{"formula": "Fe3Ni2Pd3Pt2", "sg": "Pm", "xc": "mBEEF", "density of states within about 0.2 eV of the Fermi level [states/eV per atom]": 0.726, "spin polarisation near the Fermi level [%]": -53.95, "largest spin moment on one atom [μB]": 3.253}
{"formula": "C12Mg", "case": "atomically thin sheet", "xc": "r2SCAN+rVV10", "density of states within about 0.2 eV of the Fermi level [states/eV per atom]": 0.134}
{"formula": "HfMo2N2Ti", "sg": "Pm", "case": "+2.25% shear strain between [001] and [010]", "xc": "HSE06 hybrid DFT", "density of states within about 0.2 eV of the Fermi level [states/eV per atom]": 0.313}
{"formula": "NiZn7", "sg": "Fm-3m", "case": "-3.6% biaxial strain in the (111) plane", "xc": "r2SCAN meta-GGA", "density of states within about 0.2 eV of the Fermi level [states/eV per atom]": 0.273, "energy relative to the unstrained cell [meV/atom]": 26.91, "mean in-plane stress, positive in tension [GPa]": -8.508}
{"formula": "ordered InAs0.4Sb0.6", "sg": "Immm", "case": "on the lattice of In5P2Sb3", "xc": "r2SCAN meta-GGA", "density of states within about 0.2 eV of the Fermi level [states/eV per atom]": 0.540}
{"formula": "GeSb2Te4", "sg": "R-3m", "xc": "GGA-PBEsol", "density of states within about 0.2 eV of the Fermi level [states/eV per atom]": 0.329}
{"formula": "Al2CuPtTi2", "sg": "P-6m2", "case": "-1.6% uniaxial strain along [1-100]", "xc": "GGA-PBEsol", "density of states within about 0.2 eV of the Fermi level [states/eV per atom]": 0.848, "energy relative to the unstrained cell [meV/atom]": 2.606, "uniaxial stress, positive in tension [GPa]": -3.480}
{"formula": "UPdGe", "sg": "P-62m", "xc": "BEEF-vdW", "density of states within about 0.2 eV of the Fermi level [states/eV per atom]": 1.579, "spin polarisation near the Fermi level [%]": 71.76, "largest spin moment on one atom [μB]": 2.445}
{"formula": "VPt2S6", "sg": "P-3m1", "xc": "OFR2", "density of states within about 0.2 eV of the Fermi level [states/eV per atom]": 0.300, "spin polarisation near the Fermi level [%]": 70.54, "largest spin moment on one atom [μB]": 1.309}
{"formula": "C3Si2Sn5", "sg": "Imm2", "xc": "r2SCAN meta-GGA", "density of states within about 0.2 eV of the Fermi level [states/eV per atom]": 0.259}
{"formula": "CrMoPt6", "sg": "P4/mmm", "xc": "r2SCAN meta-GGA", "density of states within about 0.2 eV of the Fermi level [states/eV per atom]": 0.774, "spin polarisation near the Fermi level [%]": 48.38, "largest spin moment on one atom [μB]": 3.543}
{"formula": "GaRu2Ti", "sg": "Fm-3m", "case": "on the lattice of TiCo2Ga", "xc": "r2SCAN meta-GGA", "density of states within about 0.2 eV of the Fermi level [states/eV per atom]": 0.751, "mean Fermi velocity [10⁵ m/s]": 3.836, "shear modulus (Hill average) [GPa]": 147.5, "Young's modulus (Hill average) [GPa]": 395.3, "elastic constant C11 [GPa]": 567.1, "elastic constant C12 [GPa]": 334.0}
{"formula": "BiPd5Zn", "sg": "P4/mmm", "case": "+1% biaxial strain in the (001) plane", "xc": "AM05", "remark": "doubtful", "density of states within about 0.2 eV of the Fermi level [states/eV per atom]": 0.601}
{"formula": "Cr5Fe3", "sg": "Cmmm", "xc": "DFT-LDA", "density of states within about 0.2 eV of the Fermi level [states/eV per atom]": 1.104, "spin polarisation near the Fermi level [%]": 31.22, "largest spin moment on one atom [μB]": 1.820}
{"formula": "Heusler NbNi2Sn", "xc": "N12", "density of states within about 0.2 eV of the Fermi level [states/eV per atom]": 0.577, "mean Fermi velocity [10⁵ m/s]": 3.948, "shear modulus (Hill average) [GPa]": 47.78, "Young's modulus (Hill average) [GPa]": 131.9, "elastic constant C11 [GPa]": 214.2, "elastic constant C12 [GPa]": 169.4}
{"formula": "Co5Mo2Rh", "sg": "Amm2", "case": "+2% biaxial strain in the (010) plane", "xc": "GGA-PBEsol", "density of states within about 0.2 eV of the Fermi level [states/eV per atom]": 0.790, "spin polarisation near the Fermi level [%]": -0.80, "largest spin moment on one atom [μB]": 0.544, "energy relative to the unstrained cell [meV/atom]": 15.01, "mean in-plane stress, positive in tension [GPa]": 10.26}
{"formula": "AgAu2Sb", "sg": "P4/mmm", "case": "on the lattice of InAu2Sb", "xc": "optB88-vdW", "remark": "doubtful", "density of states within about 0.2 eV of the Fermi level [states/eV per atom]": 0.376, "mean Fermi velocity [10⁵ m/s]": 10.28}
{"formula": "BHf2Pt6", "sg": "Fm-3m", "xc": "WC", "density of states within about 0.2 eV of the Fermi level [states/eV per atom]": 0.980}
{"formula": "MnP-type AsMo", "sg": "Pnma", "case": "+1.5% uniaxial strain along [010], other dimensions held", "xc": "vdW-DF3-opt1", "density of states within about 0.2 eV of the Fermi level [states/eV per atom]": 0.612}
{"formula": "RhPdNi2Si2", "sg": "P4mm", "xc": "DFT-LDA", "density of states within about 0.2 eV of the Fermi level [states/eV per atom]": 0.337}
{"formula": "NiAs-type NbS", "xc": "r2SCAN+SOC", "density of states within about 0.2 eV of the Fermi level [states/eV per atom]": 0.658, "mean Fermi velocity [10⁵ m/s]": 5.336}
{"formula": "Al3Pd2U", "sg": "P6/mmm", "xc": "LDA+SOC", "remark": "not the ground state", "density of states within about 0.2 eV of the Fermi level [states/eV per atom]": 1.285, "largest spin moment on one atom [μB]": 1.318, "largest orbital moment on one atom, in size [μB]": 2.326, "measured": "ordered moment = 0.85 μB (hexagonal, for U)"}
{"formula": "Al3MgSr2", "sg": "Cm", "xc": "r2SCAN+SOC", "density of states within about 0.2 eV of the Fermi level [states/eV per atom]": 0.428}
{"formula": "CdHg3S3Se", "sg": "R3m", "xc": "r2SCAN meta-GGA", "density of states within about 0.2 eV of the Fermi level [states/eV per atom]": 0.412}